Calculations on trigonal NiWS3Se (P3m1, trigonal) (under an applied pressure of 3 GPa) with rev-vdW-DF2 yield a cell length a of 3.267 Å, a unit-cell parameter c of 10.89 Å, a mass per unit volume of 6.886 g cm⁻³, a mean nearest-neighbor separation of 2.349 Å and a mean Ni-site bond distance (CN = 6) of 2.290 Å. Experimentally, BiSCl (Pnma) has a = 7.75, b = 3.994, c = 9.976 Å (powder X-ray diffraction, on the paper's own axes) and a density of 6.04 g/cm³ (298 K, X-ray). Calculations on demicheleite-(Cl) (BiSCl) (Pnma) with PBE+D3(BJ) yield a cell length a of 7.777 Å, a lattice parameter b of 3.987 Å, a unit-cell parameter c of 9.777 Å, a mass per unit volume of 6.058 g cm⁻³ and a mean nearest-neighbor separation of 2.730 Å. With DFT (PBEsol), we obtain for triclinic ordered ZnSn0.25Ge0.25Si0.5N2 (P1, triclinic) a cell length a of 5.178 Å, a lattice parameter b of 5.427 Å, a unit-cell parameter c of 6.419 Å, a mass per unit volume of 5.718 g cm⁻³ and a mean nearest-neighbor separation of 1.854 Å. With DFT (PBE), we obtain for HfNbC2 (P4/mmm) a cell length a of 3.227 Å, a unit-cell parameter c of 4.553 Å, a mass per unit volume of 10.35 g cm⁻³ and a mean nearest-neighbor separation of 2.277 Å. Calculations on NbNiSi (F-43m) (-1.5% biaxial strain in the (111) plane) with DFT-LDA yield a cell length a of 5.540 Å, a mass per unit volume of 7.022 g cm⁻³, a mean nearest-neighbor separation of 2.385 Å, a shortest bond length from Si to its first coordination sphere of 2.381 Å, a distance from Si to its farthest first-shell neighbor of 2.453 Å and an out-of-plane strain normal to (111) of 1.496 %. Measurements on InP (F-43m) at ambient pressure find a density of 4.74 g/cm³. Measurements on InP (P63mc) find a = 4.142, c = 6.801 Å (nanostructure, X-ray diffraction). With DFT (PBE), we obtain for wurtzite InP (P63mc, hexagonal) (under an applied pressure of 1.5 GPa) a cell length a of 4.173 Å, a unit-cell parameter c of 6.849 Å, a mass per unit volume of 4.689 g cm⁻³, a mean nearest-neighbor separation of 2.558 Å, a shortest bond length from In to its first coordination sphere of 2.558 Å and a distance from In to its farthest first-shell neighbor of 2.566 Å. Calculations on In2Ga2AlAs5 (R3m) (+2% uniaxial strain along [1-100]) with DFT (PBE) yield a cell length a of 4.243 Å, a unit-cell parameter c of 51.24 Å, a mass per unit volume of 4.868 g cm⁻³, a mean nearest-neighbor separation of 2.526 Å, a shortest bond length from As to its first coordination sphere of 2.472 Å and a distance from As to its farthest first-shell neighbor of 2.673 Å. Calculations on RuFe2Pt (P4/mmm) with DFT (PBEsol) yield a cell length a of 3.828 Å, a unit-cell parameter c of 3.505 Å, a mass per unit volume of 13.18 g cm⁻³, a mean nearest-neighbor separation of 2.595 Å, a shortest bond length from Fe to its first coordination sphere of 2.595 Å and a distance from Fe to its farthest first-shell neighbor of 2.707 Å. Calculations on hexagonal MoReS2Se2 (P-6m2, hexagonal) with PBE+D3(BJ) yield a cell length a of 3.153 Å, a unit-cell parameter c of 12.50 Å, a mass per unit volume of 7.777 g cm⁻³ and a mean nearest-neighbor separation of 2.468 Å. Calculations on tetragonal MnCr2CGe (I4/mcm, tetragonal) with DFT (PBE) yield a cell length a of 5.337 Å and a unit-cell parameter c of 8.018 Å. Calculations on NbWMo2 (P2/m) (-1% biaxial strain in the (001) plane) with DFT (PBE) yield a cell length a of 2.744 Å, a lattice parameter b of 4.462 Å, a unit-cell parameter c of 5.368 Å, a mass per unit volume of 12.00 g cm⁻³, a mean nearest-neighbor separation of 2.741 Å and a shortest bond length from Nb to its first coordination sphere of 2.744 Å. Experiment gives Ba2LaCu3O7 (Pmmm) a = 3.897, b = 3.934, c = 11.791 Å (X-ray powder diffraction, on the paper's own axes). With DFT (PBE), we obtain for La-123 (Ba2LaCu3O7) (+1.5% (001) biaxial strain) a cell length a of 3.971 Å, a lattice parameter b of 4.044 Å, a unit-cell parameter c of 11.78 Å, a mass per unit volume of 6.289 g cm⁻³, a mean nearest-neighbor separation of 2.150 Å and a shortest bond length from Cu to its first coordination sphere of 1.869 Å.